Simulation summary

| compound | space group | case | functional | remark | result | experiment |
|---|---|---|---|---|---|---|
| orthorhombic LiLa2O3H | Immm | [100]–[010] shear strain: +4.5% | HSE06 | - | electron effective mass m* 0.58 m0 | - |
| triclinic Ge4RuP4 | P1 | ε_[100] = -2.25%, uniaxial | PBEsol | - | direction-averaged hole mass m_h (harmonic mean) 0.542 m0; energy relative to the unstrained structure 4.060 meV/atom; axial stress under uniaxial loading (tensile positive) -3.109 GPa | - |
| rhombohedral Sc4RhPt2Ga | R-3m | - | vdW-DF3-opt2 | - | N(E) within ~0.2 eV of E_F 0.608 states/eV per atom | - |
| orthorhombic V2Cu | Fmmm | - | PBEsol | - | shear sound speed (polycrystalline) 2.795 km s⁻¹; Debye temperature derived from elastic moduli 404.9 K | - |
| δ-titanium hydride | Fm-3m | ε_[110] = -1%, uniaxial | LAK | - | N(E) within ~0.2 eV of E_F 0.392 states/eV per atom; average v_F 2.363 10⁵ m/s; energy relative to the unstrained structure -3.320 meV/atom; axial stress under uniaxial loading (tensile positive) 1.517 GPa | - |
| cubic Fe3Rh | Fm-3m | - | PBEsol | - | elastic tensor component C12 158.8 GPa; elastic tensor component C44 110.4 GPa; maximum local spin moment 2.795 μ_B; ν (Hill average) 0.306; polycrystalline longitudinal sound velocity 5.932 km s⁻¹; shear sound speed (polycrystalline) 3.136 km s⁻¹ | - |
| orthorhombic MnRu8Pt2Pd | Amm2 | - | r2SCAN | not the ground state | N(E) within ~0.4 eV of E_F 1.021 states/eV per atom; spin polarisation near the Fermi level -0.48 %; maximum local spin moment 3.781 μ_B | - |
| tetragonal Ni2AuIn | P4/mmm | - | HSE06 | doubtful: it includes the strain energy of another functional's geometry | formation energy per atom -0.1 eV atom⁻¹ | - |
| Ca3Ag2Ga | P4/mmm | - | PET-MAD-S 1.6 (machine-learned potential) | - | bulk modulus B 42 GPa | - |
| GaVO4 | Cmcm | +0.75% uniaxial strain along [100] | LDA | - | calculated E_g^dir 3.268 eV | - |
| CaTiCl6 | R-3m | - | r2SCAN | - | electron effective mass m* 3.57 m0 | - |
| triclinic C18H4Cl4As4S4 | P-1 | ε_[001] = -3%, uniaxial | PET-OMat-S+D3(BJ) (machine-learned potential) | - | energy relative to the unstrained structure 1.221 meV/atom; axial stress under uniaxial loading (tensile positive) -0.757 GPa | - |
| rhombohedral MnZn7 | R-3m | - | SevenNet-0 (machine-learned potential) | - | bulk modulus B 62 GPa | - |
| triclinic C7H7ClO4 | P-1 | +3% isotropic strain within the (010) plane | PET-OMat-S+D3(BJ) (machine-learned potential) | - | mean atomic volume 11 Å3/atom | unstrained C7H7ClO4 (P-1): volume 10.36 Å³/atom (120 K, diffraction) |
| monoclinic TaCoTe2 | P21/c | external pressure of 6 GPa | rev-vdW-DF2 | - | mean atomic volume 20 Å3/atom | TaCoTe2 (P21/c) at ambient pressure: volume 22.21 Å³/atom (298 K, diffraction) |
| monoclinic YWN3 | C2/c | - | DD-r2SCANH | - | calculated bandgap 3.6 eV | - |